Calculated properties

We ran DFT (PBEsol) on Mn2CoAl (F-43m) (-3% biaxial strain in the (110) plane) (remark: doubtful; without LO-TO splitting) and found that its highest Γ-point phonon frequency is 428 cm^-1.
We ran r2SCAN meta-GGA on HfZrAu8 (P4/m, No. 83) (remark: doubtful) and found that its N(E) within ~0.2 eV of EF is 0.329 states/eV per atom.
When CdSbP (C2, No. 5) is calculated with HSE06 hybrid DFT (remark: without LO-TO splitting), the highest Γ-point phonon frequency is 437 cm^-1.
We ran MACE-MPA-0 (machine-learned potential) on Cd4S2SeTe (Cm) and found that its bulk elastic modulus is 42 GPa.
When Ge4SSeTe2 (R3m, No. 160) (at 3 GPa) is calculated with HSE06 hybrid DFT, the calculated VBM–CBM gap is 0.5 eV.
We ran r2SCAN meta-GGA on MgGa2Te3Se (P1, No. 1) (remark: doubtful) and found that its me* is 0.43 mₑ.
We ran PET-OMat-S (machine-learned potential) on Si (Ia-3, No. 206) (-3% biaxial strain in the (001) plane) and found that its total energy per atom referenced to zero strain is 19.07 meV per atom and its average in-plane normal stress (+ tensile, − compressive) is -5.620 GPa.
We ran r2SCAN meta-GGA on Ti3Co2In3 (P-62m, No. 189) (on the lattice of Zr3Co2In3) (remark: without LO-TO splitting) and found that its highest Γ-point phonon frequency is 220 cm^-1.
We ran PET-OMAD-S (machine-learned potential) on ScInN2 (R-3m) and found that its formation energy from the elements is -0.9 eV atom⁻¹.
We ran DFT-LDA on In2PdNi (P4/mmm) (+6.75% shear strain between [001] and [100]) and found that its N(E) within ~0.2 eV of EF is 0.388 states/eV per atom, its avg. Fermi velocity vF is 8.032 10⁵ m/s, its total energy per atom referenced to zero strain is 15.73 meV per atom and its tangential stress is 4.848 GPa.
We ran r2SCAN meta-GGA on Mg2PbSiSb4 (I-4) (+1.6% biaxial strain in the (001) plane, other dimensions held) and found that its average nearest-neighbor distance ⟨dNN⟩ is 2.714 Å, its shortest Si–neighbor distance in the first coordination shell is 2.607 Å and its first-shell Si bond distance (max.) is 2.607 Å.
We ran r2SCAN meta-GGA on NaAgPbCdCl6 (R3, No. 146) and found that its direction-averaged optical dielectric constant is 3.522, its orientationally averaged refractive index in the long-wavelength limit is 1.877 and its optical anisotropy Δn (ne − no) is -0.008.
We ran r2SCAN+D3(BJ) on SrGa2O4 (C2, No. 5) and found that its direction-averaged optical dielectric constant is 3.171 and its orientationally averaged refractive index in the long-wavelength limit is 1.781.
We ran optB86b-vdW on SnGeAs2 (I-42d) (remark: doubtful: it includes the strain energy of another functional's geometry) and found that its formation energy from the elements is 0.1 eV atom⁻¹.
We ran r2SCAN meta-GGA on L10 MnPd (P4/mmm, No. 123) (+1% biaxial strain in the (001) plane, other dimensions held) and found that its average nearest-neighbor distance ⟨dNN⟩ is 2.726 Å, its shortest Pd–neighbor distance in the first coordination shell is 2.726 Å and its first-shell Pd bond distance (max.) is 2.920 Å.
When Ca2SiO4 (C2/c) is calculated with DFT (PBEsol), the average volume per atom is 13 A^3/atom. In experiments on Ca2SiO4 (P21/c), the volume is 12.33 Å³/atom (diffraction).
We ran MACE-MPA-0 (machine-learned potential) on V2TiSiC4 (P3m1, No. 156) (+0.75% uniaxial strain along [0001]) (remark: without LO-TO splitting) and found that its highest Γ-point phonon frequency is 574 cm^-1.
When Hf4V2CN (P-3m1, No. 164) is calculated with MACE-MPA-0 (machine-learned potential) (remark: without LO-TO splitting), the highest Γ-point phonon frequency is 460 cm^-1.
When V4ZnInN2 (P-6m2, No. 187) is calculated with r2SCAN meta-GGA, the N(E) within ~0.2 eV of EF is 0.705 states/eV per atom.
When TaNb2Cr2Mo (Cmmm, No. 65) is calculated with DFT-LDA, the N(E) within ~0.2 eV of EF is 0.741 states/eV per atom.
We ran HSE06 hybrid DFT on Zr2Co (I4/mmm, No. 139) (remark: without LO-TO splitting) and found that its highest Γ-point phonon frequency is 222 cm^-1.
We ran HSE06 hybrid DFT on Al3NPAs (Imm2, No. 44) (-0.5% uniaxial strain along [010]) and found that its calculated lowest direct band-gap energy E_dir is 1.198 eV.
We ran PET-OMAD-S (machine-learned potential) on BePb3S4 (I-42m, No. 121) and found that its wavenumber of the lowest-lying optical phonon at the Brillouin zone centre (negative if imaginary) is -50.96 cm^-1.
We ran DFT (PBEsol) on MgCdZn2 (I-4m2, No. 119) and found that its ρ(300 K) is 8 μΩ·cm.